First-principles data

rhombohedral Bi2BaS4 (No. 166) was studied in DFT (LDA), where its CBM effective mass equals 0.27 m_0.

As measured, NaNCO (R3m) at ambient pressure has a volume of 13.93 Å³/atom (diffraction). rhombohedral NaNCO (No. 160) (pressurized to 7.5 GPa) was studied in PET-MAD-S 1.6 (machine-learned potential), where its mean atomic volume equals 11.5 Å^3/atom.

Within r2SCAN+rVV10, Hf2Ti2Al3 (P6/mmm) is found to have a mean atomic volume of 17.4 Å^3/atom.

trigonal Mg3Pb3Se5Te (No. 156) (in the unit cell of Cd3Mg3Se5Te) was studied in DFT (r2SCAN) (remark: without LO-TO splitting), where its highest-frequency Γ mode without LO–TO splitting equals 341 1/cm.

rhombohedral MoZnCdMgO6 (No. 146) was studied in r2SCAN+D3(BJ)-ATM, where its min. optical phonon freq. at Γ (imag. as negative) equals 70.62 1/cm, its relative permittivity ε_r (electronic contribution, averaged over directions) equals 5.216, its isotropically averaged refractive index n(λ → ∞) equals 2.284 and its optical birefringence (extraordinary minus ordinary) equals -0.047.

As measured, CdF2 (Fm-3m) has a band gap of 8.0 eV (approximate value). trigonal CdF2 (cadmium(II) fluoride) (No. 156) was studied in DFT (LDA), where its calculated E_g equals 2.40 eV.

Within vdW-DF2, InAlMo2O8 (P-3m1) (remark: doubtful) is found to have a harmonic average of the effective mass of holes over crystal directions of 2.232 m_0.

AgGa2BiSe2 (I-4m2) was studied in PET-MAD-S 1.6 (machine-learned potential) (remark: without LO-TO splitting), where its highest-frequency Γ mode without LO–TO splitting equals 227 1/cm.

Within DFT (r2SCAN), face-centered cubic zirconium is found to have an average DOS within approximately ±0.4 eV of the Fermi level of 1.407 states/eV per atom.

Within DFT (PBEsol), CoPtNi2 (P4/mmm) is found to have a mean atomic volume of 11.7 Å^3/atom.

CsK3H4O4 (P1) was studied in DFT (r2SCAN), where its CBM effective mass equals 0.44 m_0.

Within RS-DDH, rhombohedral PtKCsH2 (No. 160) is found to have a calculated min. direct gap of 4.394 eV.

Within DFT (PBEsol), trigonal Al3PtTi2 (No. 156) is found to have an enthalpy of formation of -0.34 eV per atom.

Within hybrid DFT (HSE06), Hf2CSb (P63/mmc) (remark: doubtful: it includes the strain energy of another functional's geometry) is found to have an enthalpy of formation of -0.85 eV per atom.

Within hybrid DFT (HSE06), tetragonal Mn2C (No. 140) (in the unit cell of Mn2B) (remark: doubtful; without LO-TO splitting) is found to have a highest-frequency Γ mode without LO–TO splitting of 572 1/cm.

Within HSE06+D3, Sc4SeS3Cl4 (Fmm2) is found to have an average distance from Se to its 4 nearest neighbors of 2.661 angstrom.

Ba6InGaO10 (I-42m) (-1.5% biaxial strain in the (001) plane) was studied in CHGNet 0.3.0 (machine-learned potential) (remark: without LO-TO splitting), where its highest-frequency Γ mode without LO–TO splitting equals 569 1/cm.

Within DFT (PBEsol), hexagonal AgSrSb (No. 187) (remark: doubtful: two programs disagree under PBEsol) is found to have a phonon-limited resistivity along the c axis at 300 K of 109.4 μΩ·cm and an EPC constant λ of 0.216.

Within N12, monoclinic ZrHfS2Se2 (No. 8) is found to have a calculated E_g of 0.65 eV.

Ag2Au2Sn (Cm) was studied in DFT (PBEsol), where its bulk modulus equals 120 GPa.

Within hybrid DFT (HSE06), trigonal Al3InP3As (No. 156) (in the unit cell of InGa3P3As) is found to have a min. optical phonon freq. at Γ (imag. as negative) of 58.93 1/cm.

BrCl (Cmcm) (-0.5% biaxial strain in the (100) plane) was studied in DFT (r2SCAN), where its calculated E_g equals 2.16 eV.

3R-molybdenum(IV) sulfide (uniaxial strain ∥ [1-100]: +1%) was studied in DFT (LDA), where its calculated min. direct gap equals 1.789 eV.

trigonal BiBaAsO6 (No. 149) was studied in hybrid DFT (HSE06), where its CBM effective mass equals 0.50 m_0.

Within DFT (PBEsol), layered perovskite MgRb2F4 (uniaxial strain ∥ [100]: +1%) (remark: without LO-TO splitting) is found to have a highest-frequency Γ mode without LO–TO splitting of 418 1/cm.

Within optB88-vdW, tetragonal CuLaGe2Si (No. 107) is found to have an average DOS within approximately ±0.2 eV of the Fermi level of 0.343 states/eV per atom.

trigonal PtZrS3Te (No. 156) was studied in DFT (PBEsol), where its average DOS within approximately ±0.2 eV of the Fermi level equals 0.182 states/eV per atom.

Within DFT (r2SCAN), monoclinic Ag2Sb2SeS5 (No. 8) is found to have a Γ-point frequency of the computational cell's topmost phonon branch of 478.0 1/cm.

In experiments on As2Se3 (amorphous), the optical gap is 1.8 eV (bulk glass). Within MN15, orthorhombic As2Se3 (arsenic(III) selenide) (No. 62) is found to have a calculated E_g of 2.31 eV.

tetragonal GaMnGe (No. 129) was studied in hybrid DFT (HSE06), where its min. optical phonon freq. at Γ (imag. as negative) equals 81.53 1/cm.

Within DFT (r2SCAN), PbSn2ZnSe4 (Cm) is found to have a CBM effective mass of 0.28 m_0.

In2MnZnF6 (Fm-3m) (-2% biaxial strain in the (110) plane) was studied in DFT (r2SCAN), where its min. optical phonon freq. at Γ (imag. as negative) equals -42.07 1/cm.